First-principles data

When rocksalt SrS in Fm-3m, cubic is calculated with LAK, the V/N is 28.1 Å³ per atom. Measurements on it find a volume of 27.27 Å³/atom (diffraction). We ran PET-MAD-S 1.6 (machine-learned potential) on ε-TaN in P-62m, hexagonal and found that its V/N is 11.5 Å³ per atom. Experiment gives it a volume of 11.34 Å³/atom (diffraction). When Be in P63/mmc, hexagonal (pressurized to 2.5 GPa) is calculated with PBEsol, the V/N is 7.7 Å³ per atom. Experiment gives Be (P63/mmc) at ambient pressure a volume of 8.11 Å³/atom (diffraction). When Ca2PI in R-3m, rhombohedral (ε_biax = -0.8% in the (11-20) plane) is calculated with PET-OMat-S+D3(BJ) (machine-learned potential), the V/N is 28.1 Å³ per atom. Experiment gives unstrained Ca2PI (R-3m) a volume of 29.75 Å³/atom (diffraction). When Ti2CS MAX phase (pressurized to 10 GPa) is calculated with LDA, the V/N is 11.4 Å³ per atom. In experiments on Ti2CS (P63/mmc) at ambient pressure, the volume is 12.49 Å³/atom (diffraction). When CaCN2 in R-3m, rhombohedral (ε_biax = -0.8% in the (0001) plane) is calculated with PET-OMAD-S (machine-learned potential), the V/N is 14.1 Å³ per atom. In experiments on unstrained CaCN2 (R-3m), the volume is 14.54 Å³/atom (diffraction). We ran Tersoff (force field) on zincblende SiGe (pressurized to 1 GPa) and found that its V/N is 21.0 Å³ per atom. We ran PBEsol on YScAlN3 in P3m1, trigonal and found that its V/N is 11.2 Å³ per atom. When CuAu-ordered InGaP2 in P-4m2, tetragonal (ε_biax = -1.5% in the (001) plane) is calculated with GFN1-xTB (tight binding), the V/N is 23.7 Å³ per atom. We ran MEAM (force field) on fcc Ag (pressurized to 1.5 GPa) and found that its V/N is 16.7 Å³ per atom. As measured, Ag (Fm-3m) at ambient pressure has a volume of 17.06 Å³/atom (diffraction). We ran r2SCAN on MAX-phase Ti2AlN (ε_biax = -3% in the (0001) plane) and found that its V/N is 12.5 Å³ per atom. We ran PBE+SOC on A7 Sb and found that its V/N is 32.2 Å³ per atom. When it is measured, the volume is 29.96 Å³/atom (4 K, diffraction).